Simulation summary

Formula  Space group  Case  Method  Remark  Result  observed
Mo$_{2}$TaTi  #225  -  MACE-MPA-0 (machine-learned potential)  without LO-TO splitting  maximum zone-center phonon frequency (no LO-TO splitting) 220 1/cm  -
ScBN$_{2}$  #12  -  rev-vdW-DF2  -  ΔE$_{f}$ -1.26 eV/atom  -
NiPd$_{2}$PtSi$_{4}$  #6  -  DFT-r2SCAN  -  ΔE$_{f}$ -0.54 eV/atom  -
Zn$_{5}$Mg$_{2}$O$_{7}$  #160  under biaxial strain of +1% in the (10$\bar{1}$0) plane, other dimensions fixed  DFT-r2SCAN  -  ⟨d$_{NN}$⟩ 1.984 angstrom; minimum distance from Mg to its nearest neighbors 1.974 angstrom; longest center-to-vertex distance in the Mg coordination polyhedron 1.990 angstrom  -
In$_{2}$SeS  #6  biaxially strained by -1.2% in the (001) plane  DFT (LDA)  -  calculated direct band gap 0.489 eV  -
MnTe  #119  at a pressure of 3 GPa  MACE-MPA-0 (machine-learned potential)  doubtful  volume 30.3 Å^3/atom  MnTe (P63/mmc) at ambient pressure: volume 25.08 Å³/atom (diffraction)
cubic TaNaO$_{3}$  -  -  DFT-PBE  doubtful  conduction-band effective mass 0.41 m₀  -
NiCrIn$_{2}$O$_{6}$  #14  -  DFT-r2SCAN  -  net spin moment 0.40 μB/atom  -